Calculated properties

wurtzite cadmium selenide (No. 186), I(Se) defect, 5.56% I by GGA-PBE => a 4.421 Å, lattice constant c 7.242 Å, mean dopant-site bond length (CN = 4) 3.068 Å, lattice volume change on a per-atom basis 2.688 %
Ta₂ScLaO₈ (No. 21) by GGA-PBEsol (remark: doubtful) => m_e* 0.47 mₑ
Ti2Cu (I4/mmm), Au substituting for Cu, 11.1% Au by GGA-PBEsol => density of states within about 0.4 eV of the Fermi energy 0.765 states/eV per atom
GaAl₄N₅ (No. 160), neutral v(Ga) defect, 40-atom cell by GGA-PBEsol => total magnetization of the cell 1 Bohr magnetons, largest local magnetic moment (spin contribution) 0.407 Bohr magnetons
iron (Fe) (No. 139), neutral Oᵢ defect, 32-atom cell, from the pure elements by GGA-PBE => E_form -0.16 eV
Bi₃SbTe₆, neutral v(Te) defect (site 4 of 6) in a sheet, 20-atom cell, from the pure elements by rSCAN (remark: doubtful: it includes the strain energy of another functional's geometry) => E_form 1.96 eV
ZnMgO₂ (No. 156), neutral v(O) defect (site 5 of 6), 48-atom cell by r2SCAN+rVV10 => calculated maximum gap around the Fermi energy 1.168 eV, calculated HOMO-LUMO energy gap ΔE_HL 1.168 eV [experiment: Mg0.5Zn0.5O (alloy): band gap 4.5 eV (film, metastable solid solution)]
D024 HfPd3 (P63/mmc) by GGA-PBEsol => volume 15.5 Å³ per atom [experiment: volume 15.57 Å³/atom (diffraction)]
MnCdS₂ (No. 160) by GGA-PBE => largest local magnetic moment (spin contribution) 4.730 Bohr magnetons
Al₄SbAs₃ (No. 215) by GGA-PBEsol => heat of formation -0.33 eV atom⁻¹
dibarium silicide (Ba₂Si) (No. 225), (111) surface, 4.6 Å film by GGA-PBEsol => calculated direct band gap 0.724 eV
Ge₂SiN₄ (No. 160), neutral v(Si) defect (4-fold site), 28-atom cell by LAK => total magnetization of the cell 4 Bohr magnetons, largest local magnetic moment (spin contribution) 0.727 Bohr magnetons